## ordered Ga0.5Al0.5N [R3m, no. 160]
DFT-PBEsol results
lowest optical phonon frequency at Γ (imaginary shown as negative): 176.0 cm^-1

## α-FeBiO3, +2.4% biaxial strain parallel to (0001)
DFT-PBEsol results
lattice parameter a: 5.678 Å
unit cell dimension c: 13.37 Å
density: 8.346 g/cc
average distance from each atom to its closest neighbor: 2.024 Å
smallest first-neighbour distance of oxygen: 1.955 Å
distance from O to its farthest first-shell neighbor: 2.492 Å
measured: unstrained FeBiO3 (R3c): density 8.31 g/cm³ (polycrystal, pycnometer); unstrained FeBiO3 (rhombohedrally distorted perovskite, R3c): a = 5.571, c = 13.858 Å (single crystal, hexagonal setting, single-crystal diffraction)

## WMoSe2Te2 [P-6m2]
PBE+D3(BJ) results
mean atomic volume: 21.9 Å³/atom

## TaWRe [Amm2]
MACE-MPA-0 (machine-learned potential) results
E_form: -0.14 eV atom⁻¹

## Cd2Zn3O5 [R3m]
DFT-PBEsol results
E_form: -1.25 eV atom⁻¹

## YScSi2O7 [C2], +1.2% biaxial strain in the (001) plane
r2SCAN+D3(BJ)-ATM results
relative permittivity εr (electronic contribution, averaged over directions): 3.218
n∞ (orientational average): 1.794

## Mn2Nd2BaO7 [I4/mmm, no. 139]
PBE+U results
mean atomic volume: 13.4 Å³/atom

## Sc3TiN4 [Pm-3m]
DFT-PBEsol results
lowest optical phonon frequency at Γ (imaginary shown as negative): 236.7 cm^-1